Calculated properties

Task: estimate the r²SCAN result for SrLaNaSSe2 in Cmcm.
Answer: volume 28 Å³ per atom

Q: What does vdW-DF-C09 give for trigonal HfIr9Ti2 in #164?
A: The volume is 15 Å³ per atom.

Q: What does HSE12+SOC give for tetragonal Mo5Nb2Ta in #139 ((001) biaxial strain, ε = -1%)?
A: The volume is 16 Å³ per atom.

Task: estimate the PET-OMat-S (machine-learned potential) result for wurtzite MgSe in #186 ((11-20) biaxial strain, ε = +1.2%).
Answer: volume 27 Å³ per atom

Q: What does BEEF-vdW give for MgNb2Ir3 in P4/mmm?
A: The volume is 16 Å³ per atom.

Task: estimate the AM05 result for hexagonal CaLu3 in #187.
Answer: volume 30 Å³ per atom

In experiments on C5H3ClN2O2 (P1) at ambient pressure, the volume is 11.50 Å³/atom (100 K, diffraction).
Task: estimate the rVV10 result for triclinic C5H3ClN2O2 in #1 (external pressure of 2 GPa).
Answer: volume 10 Å³ per atom

Task: estimate the HISS+SOC result for orthorhombic GePtTe in #31.
Answer: volume 21 Å³ per atom